Calculations on Pu4As3P (space group Pm-3m) with r2SCAN yield a formation energy of -1.5 eV atom⁻¹. With r2SCAN, we obtain for Y$_5$SbBi$_4$ (space group I4/m) an average DOS within approximately ±0.2 eV of the Fermi level of 0.115 states/eV per atom. With PBEsol, we obtain for Hf2IrPtCu2Al2 (space group Pmmm) an atomic volume of 15 Å^3/atom. With PBEsol, we obtain for Mn$_2$Cu$_9$Sb (space group P4/mmm) (at p = 1.5 GPa) an average DOS within approximately ±0.4 eV of the Fermi level of 0.534 states/eV per atom, a spin polarization near the Fermi level of -45.13 % and a largest on-site spin moment of 3.630 Bohr magnetons. With HSE06, we obtain for V$_3$Pd$_2$Pt (space group P4/mmm) (remark: doubtful) an elastic tensor component C$_{33}$ of 406.4 GPa. Calculations on TiPd2In (space group P4/mmm) with MACE-MPA-0 (machine-learned potential) yield an elastic tensor component C$_{44}$ of 41.14 GPa and a Poisson's ratio from the Hill-averaged bulk and shear moduli of 0.361. Calculations on V$_4$W$_3$ (space group I4/mmm) (+2.4% [110]/[001] shear strain) with PBEsol yield an average DOS within approximately ±0.2 eV of the Fermi level of 0.976 states/eV per atom, a strain energy of 0.532 meV per atom and a shear stress of 0.750 GPa. With TM, we obtain for Ru$_7$IrNi$_2$ (space group P3m1) an average DOS within approximately ±0.2 eV of the Fermi level of 0.943 states/eV per atom. With MACE-MPA-0 (machine-learned potential), we obtain for NbRhCoCu (space group F-43m) an elastic tensor component C$_{11}$ of 215.0 GPa, an elastic tensor component C$_{12}$ of 219.7 GPa and an elastic tensor component C$_{44}$ of 126.1 GPa. Calculations on Bi$_3$SbSeTe$_5$ (space group Pm) (+1% (001) biaxial strain) with GLLB-SC yield a calculated lowest direct bandgap of 0.466 eV. With HSE06, we obtain for Pb$_6$SSe$_4$Te (space group P3m1) a calculated lowest direct bandgap of 0.841 eV. Calculations on Fe$_9$O$_{10}$ (space group P$\bar{1}$) with MS0 (remark: not the ground state) yield a net magnetization of 2.0 μB per atom. Calculations on V$_2$Ru$_3$ (space group I4/mmm) with PBEsol yield an average DOS within approximately ±0.2 eV of the Fermi level of 0.883 states/eV per atom. Calculations on SiGe (space group P4322) with LDA (remark: doubtful: it includes the strain energy of another functional's geometry) yield a formation energy of 0.0 eV atom⁻¹. As measured, Ti3Ir (Pm-3n) has a volume of 15.71 Å³/atom (diffraction). With GAM, we obtain for Ti$_3$Ir (space group P4/mmm) an atomic volume of 16 Å^3/atom. With r2SCAN, we obtain for double perovskite Ba2MgUO6 ((111) biaxial strain, ε = +3%) an atomic volume of 15 Å^3/atom.